Within PBEsol, FeSb2O6 (P42/mnm, no. 136) is found to have an atomic volume of 12 Å³/atom. CdSnZn2Te4 (I-4, no. 82) (+1.5% (001) biaxial strain) was studied in HSE06, where its calculated energy band gap equals 0.9 eV. ordered Hg0.5Zn0.5Te (P3m1, no. 156) was studied in LDA+SOC, where its calculated energy band gap equals 0.0 eV. Within LDA, FeCu3 (I4/mmm, no. 139) is found to have a DOS within ~0.2 eV of EF of 0.902 states/eV per atom, a ⟨vF⟩ of 2.645 10⁵ m/s, a spin polarisation near the Fermi level of -69.19 % and a largest local spin magnetic moment μ_spin of 2.559 μ_B. Within BEEF-vdW, Nb5Cu3 (P4/mmm, no. 123) (fixed Zr5Cu3 cell) is found to have a DOS within ~0.2 eV of EF of 1.475 states/eV per atom. ZnAsP (P3m1, no. 156) was studied in TM, where its DOS within ~0.2 eV of EF equals 0.314 states/eV per atom and its ⟨vF⟩ equals 9.234 10⁵ m/s. Within r²SCAN, FeAu2In2 (P-3m1, no. 164) is found to have a magnetic moment of 0.6 μ_B/atom. Within optPBE-vdW, cobalt metaphosphate (P-31m, no. 162) (remark: not the ground state) is found to have an elastic stiffness constant C44 of 63.75 GPa, a largest local spin magnetic moment μ_spin of 2.649 μ_B, a Voigt-Reuss-Hill Poisson ratio ν_VRH of 0.265, an isotropic aggregate VP of 8.466 km s⁻¹, a transverse wave speed cT in a polycrystalline solid of 4.789 km s⁻¹ and a θD from elastic constants of 764.8 K. Mn5Fe2Ni7 (P4/mmm) (+3.6% biaxial strain in the (001) plane, other dimensions held) was studied in r²SCAN, where its calculated energy band gap equals 0.0 eV. Within HSE06, MgVSbO6 (Cm, no. 8) is found to have a conduction-band effective mass of 3.36 m0. Sr6TaO8 (Fm-3m, no. 225) was studied in SevenNet-l3i5 (machine-learned potential) (remark: without LO-TO splitting), where its highest-frequency Γ mode without LO–TO splitting equals 521 cm^-1. zinc telluride (P6422, no. 181) (under 8 GPa pressure) was studied in GLLB-SC, where its conduction-band effective mass equals 0.23 m0. In experiments on ZnTe (cubic (Td), F-43m) at ambient pressure, the electron mass is 0.12 m_e (single crystal). Within DD-RSH-CAM, orthorhombic magnesium silicon nitride is found to have a calculated energy band gap of 6.4 eV. Experiment gives MgSiN2 (Pna21) a band gap of 5.6 eV (wurtzite-type superstructure, orthorhombic, powder, X-ray absorption and emission spectroscopy). Within PBEsol, ZnHg2Te3 (Cmc21, no. 36) is found to have a formation enthalpy of -0.2 eV/atom. Within PET-OMat-S (machine-learned potential), LaYAl2 (P4/mmm, no. 123) is found to have a GH of 31.05 GPa, a Young's modulus E in the Hill approximation of 78.72 GPa, an elastic stiffness constant C11 of 70.71 GPa, an elastic stiffness constant C12 of 48.23 GPa, an elastic stiffness constant C13 of 48.02 GPa and an elastic stiffness constant C33 of 79.15 GPa. Within WC, ordered Si0.5Sn0.5 (P63mc, no. 186) is found to have an atomic volume of 27 Å³/atom. germanium ditelluride (Pa-3, no. 205) was studied in r²SCAN, where its incompressibility equals 37 GPa. Within PET-OMAD-S (machine-learned potential), Cu2Cd3Sn (Cmmm, no. 65) is found to have an atomic volume of 18 Å³/atom. Within MACE-MPA-0 (machine-learned potential), BaPbAl4S8 (P422, no. 89) (+3% (100) biaxial strain) is found to have a strain-induced change in total energy of 10.80 meV atom⁻¹ and an avg. in-plane stress (+ = tension) of 2.194 GPa. Within r²SCAN, Pb2Ge3C (Cm, no. 8) (under 2 GPa pressure) is found to have an atomic volume of 23 Å³/atom. SrIr4P3 (P4/mmm, no. 123) was studied in LDA (VWN), where its calculated energy band gap equals 0.0 eV. Within SevenNet-l3i5 (machine-learned potential), MgSiSe3 (C2/c) (remark: without LO-TO splitting) is found to have a highest-frequency Γ mode without LO–TO splitting of 423 cm^-1. Within rev-vdW-DF2, Ta3SBr7 (Cm, no. 8) (uniaxially strained by +3% along [010]) is found to have a calculated energy band gap of 0.8 eV. 3R beta-CuCNS (R3m, no. 160) was studied in PET-MAD-S 1.6 (machine-learned potential), where its atomic volume equals 17 Å³/atom. Measurements on CuCNS (Pbca) find a volume of 16.53 Å³/atom (diffraction). Within rev-vdW-DF2, Sb4Te3 (R-3m, no. 166) (ε = +2.4% along [0001], all other strain components zero) is found to have a strain-induced change in total energy of 2.316 meV atom⁻¹ and a uniaxial stress (tension positive) of 0.924 GPa. Within rSCAN, chalcopyrite copper gallium disulfide (uniaxially strained by +1.5% along [100]) is found to have a calculated energy band gap of 1.2 eV. In experiments on unstrained CuGaS2 (chalcopyrite, I-42d), the band gap is 2.43 eV (300 K). Within PBEsol+D3(BJ), ordered Sn0.5Si0.5O2 (Pmma, no. 51) is found to have a calculated energy band gap of 2.3 eV. Within PBEsol, Zn3Ga2Se6 (R3, no. 146) (+2% biaxial strain parallel to (10-10), zero out-of-plane strain) is found to have a conduction-band effective mass of 0.12 m0. Mn3CuAl4 (Pmmm, no. 47) was studied in SevenNet-l3i5 (machine-learned potential), where its GH equals 39.17 GPa, its Young's modulus E in the Hill approximation equals 107.6 GPa, its Voigt-Reuss-Hill Poisson ratio ν_VRH equals 0.374, its isotropic aggregate VP equals 5.951 km s⁻¹, its transverse wave speed cT in a polycrystalline solid equals 2.671 km s⁻¹ and its θD from elastic constants equals 384.3 K. Within PET-OMat-S (machine-learned potential), FeCo10Ni (Pmm2, no. 25) is found to have an incompressibility of 109 GPa. K2AgAuSe2 (P-6m2, no. 187) was studied in WC, where its atomic volume equals 27 Å³/atom. InGa3BP5 (R3m, no. 160) (-0.75% (11-20) biaxial strain) was studied in MACE-MPA-0 (machine-learned potential), where its strain-induced change in total energy equals 1.053 meV atom⁻¹ and its avg. in-plane stress (+ = tension) equals -1.127 GPa.